First-principles data

Compound, Symmetry, System, experimental value, Theory, Frequency of the lowest Γ-point optical mode (negative values denote imaginary frequencies) [1/cm], Average ε∞, Directionally averaged long-wavelength refractive index
Si2N2O, Cmc21, +2.4% biaxial strain in the (010) plane, "unstrained Si2N2O (Cmc21): refractive index 1.855 (at 589 nm, middle principal value)", PBEsol, 176.3, 3.402, 1.845